Calculations on GeSSe (P2/m) with r2SCAN+rVV10 (remark: doubtful: it includes the strain energy of another functional's geometry) yield an enthalpy of formation of -0.3 eV atom⁻¹. Calculations on Zr2N2S (P63/mmc) with PBE yield a hole eff. mass (directional harmonic avg.) of 0.474 mₑ. With LDA, we obtain for CsCl-type CoSi (Pm-3m) (remark: without LO-TO splitting) a highest optical phonon frequency at Γ of 286 cm⁻¹. When CoSi (P213) is measured, the highest zone-centre phonon is 420 cm⁻¹ (single crystal, infrared reflectivity). Calculations on C11b NbSi2 (I4/mmm) (-0.5% biaxial strain in the (001) plane) with PBE yield a softest optical mode frequency at q = 0 (negative if unstable) of 267.8 cm⁻¹. With HSE06, we obtain for a sheet of Bi2S3 a calculated bandgap energy of 2.2 eV. With PBE, we obtain for Ga2B3N4As (R3m) (+1.2% isotropic strain within the (0001) plane) a DOS within ~0.2 eV of E_F of 0.127 states/eV per atom. With r2SCAN, we obtain for Na2IrO3 (C2/m) an a-axis length of 5.482 Å, a length of lattice vector b of 9.471 Å, a lattice parameter c of 5.535 Å, a crystallographic density D_x of 7.025 g cm⁻³, a mean nearest-neighbor separation of 2.121 Å and a cell angle beta (conventional cell) of 109.7 degrees. Measurements on it find a = 5.43, b = 9.4, c = 5.61 Å (single crystal, single-crystal XRD, on the paper's own axes). With rVV10, we obtain for Pb2SSe (P4/nmm) (+1.5% shear strain between [100] and [001]) a mean nearest-neighbor separation of 3.019 Å, a shortest S–X distance (X in the first shell) of 2.988 Å and a maximum first-shell S–neighbour separation r_max of 3.075 Å. With LDA, we obtain for CdInAlO4 (R3m) (+1.5% biaxial (0001) strain at constant perpendicular cell length) a ΔE vs. the undeformed cell of 5.792 meV per atom and a mean in-plane stress σ_∥ (positive = tensile) of 4.953 GPa. With PBE, we obtain for In5GaN6 (Pmm2) (+4.5% isotropic strain within the (001) plane) a cell volume per atom of 16 Å³/atom. With PBE0, we obtain for Cu4ICl3 (P-43m) (-2% isotropic strain within the (111) plane) (remark: doubtful: the pseudopotential, basis or grid may have caused an error) a calculated smallest direct gap of 2.293 eV. With PBE, we obtain for BaSrHfZrO6 (P4/nmm) (remark: doubtful: it includes the strain energy of another functional's geometry) a relative energy E_rel (reference: F-43m ordering) of 0.596 meV per atom. Calculations on Ba3P (P63/mcm) (under 2 GPa) with LDA yield a DOS within ~0.2 eV of E_F of 1.091 states/eV per atom. Calculations on TiMo2CrB4 (Amm2) (+2% isotropic strain within the (100) plane) with PET-OMat-S (machine-learned potential) yield a ΔE vs. the undeformed cell of 12.73 meV per atom and a mean in-plane stress σ_∥ (positive = tensile) of 9.944 GPa. Calculations on gray As (R-3m) (-2.4% axial strain in the [1-100] direction) with SevenNet-l3i5+D3(BJ) (machine-learned potential) yield a cell volume per atom of 21 Å³/atom. Measurements on unstrained As (R-3m) find a volume of 21.53 Å³/atom (diffraction). Calculations on ScInO3 (Cm) with PBE yield a CBM effective mass of 0.32 mₑ.